DFT results

Formula & Space group & Case & Theory & Remark & Theoretical electronic band gap [eV] & measured \\
\hline
Ir4Rh4Ni & - & (110) film, about 11 Å thick (on the ordered crystal's own axes), with Pd for the outermost Ir & HISS & - & 0.00 & - \\
scheelite LuVO4 & - & - & HSE06 hybrid DFT & - & 4.33 & LuVO4 (I41/amd): band gap 3.87 eV (luminescence excitation spectra) \\
Fe4Rh5Cu & P4/mmm, #123 & (101)-oriented surface, 11.7 Å film & HSE06 hybrid DFT & - & 0.00 & - \\
Cs2IrOCl5 & Cmcm, #63 & - & HISS & - & 3.53 & - \\
Ta5Ru6Pt & Immm, #71 & - & HSE06 hybrid DFT & - & 0.00 & - \\
CsAgSnCl6 & P312, #149 & (11-20)-oriented surface, 10.2 Å film & HSE06 hybrid DFT & - & 2.69 & - \\
Sb2SeTe2 & P21/m, #11 & two-dimensional structure, 3 layers & HSE12s & - & 0.69 & bulk Sb2SeTe2 (alloy, R-3m): band gap 0.24 eV (300 K, infrared transmission) \\
MnBeSe2 & P-4m2, #115 & - & HSE06 hybrid DFT & - & 1.99 & - \\
GaTe & R-3m, #166 & two-dimensional structure, 2 layers & HSE06+D3 & - & 1.57 & GaTe (C2/m): band gap 1.67 eV (nanostructure, 4 layers, room-temperature photoluminescence peak) \\
PtAuSn4 & P4/mmm, #123 & (101)-oriented surface, 3.8 Å film & r2SCAN meta-GGA & - & 0.00 & - \\
NbSn2 & I4/mcm & (100) surface, 10.3 Å film & SCAN+rVV10 & - & 0.00 & bulk NbSn2 (Fddd): band gap 0 eV (a metal, no gap) \\
Nb8In & I4/mmm, #139 & (110)-oriented surface, 20.8 Å film & r2SCAN meta-GGA & - & 0.00 & - \\
WCrB2 & I41md & (110) surface, 5.3 Å film & HSE06 hybrid DFT & - & 0.00 & - \\
SrCaGe & P4/nmm, #129 & - & HSE03 & - & 0.72 & - \\
Ni2CuIn2 & - & (11-20)-oriented film, about 8 Å thick (on the ordered crystal's own axes) & HSE06 hybrid DFT & - & 0.00 & - \\
Ti2Rh6B & Fm-3m, #225 & (111)-oriented surface, 18.0 Å film & HSE06 hybrid DFT & - & 0.00 & - \\
SnGe3Se3Te & Cm, #8 & - & WC & doubtful: the cells may differ in a second way, such as a distortion that only some of them made, so their differences needn't come from the stated change & 0.23 & - \\
SrPo & Fm-3m & (110) surface, 11.9 Å film & r2SCAN meta-GGA & - & 1.46 & - \\
YPd2Sn2 & P4/nmm, #129 & (100)-oriented surface, 4.4 Å film & r2SCAN meta-GGA & - & 0.00 & - \\
HfTe3 & P-1, #2 & - & HSE12s & - & 0.00 & - \\
SrCo2Sb2 & I4/mmm, #139 & (101)-oriented surface, 8.0 Å film & HSE06 hybrid DFT & - & 0.00 & - \\
PdPb2 & I4/mcm & (100) surface, 10.3 Å film & r2SCAN meta-GGA & - & 0.00 & bulk PdPb2 (I4/mcm): band gap 0 eV (a metal, no gap) \\
Ir2ZnGa & P4/mmm, #123 & (110)-oriented surface, 12.7 Å film & WC & - & 0.00 & - \\
Nb3TeI7 & P3m1, #156 & - & HSE06+D3(BJ) & - & 1.18 & - \\
Mg6ZnIn2 & P-62m, #189 & (10-10)-oriented surface, 14.0 Å film & HSE06 hybrid DFT & - & 0.00 & - \\
ordered Si0.5Sn0.5 & I213, #199 & (001)-oriented surface, 14.3 Å film, hydrogen-capped & HSEsol & - & 0.00 & - \\
MgS & P42/mnm, #136 & (001)-oriented surface, 10.2 Å film & HSE12 & - & 4.53 & - \\
CoCuSn2 & P-6m2, #187 & (11-20)-oriented surface, 4.0 Å film & HSE12s & - & 0.00 & - \\
Sr2Cu2O3 & C2/m & - & HLE16 & - & 2.76 & - \\
MgAgCl3 & R-3, #148 & (11-20)-oriented surface, 13.0 Å film & HSE06 hybrid DFT & - & 4.38 & - \\
Co2GaGe & Fm-3m, #225 & (110)-oriented surface, 8.1 Å film & DFT-LDA & - & 0.00 & - \\
SmRuGe & P4/nmm & - & HSE03 & - & 0.00 & - \\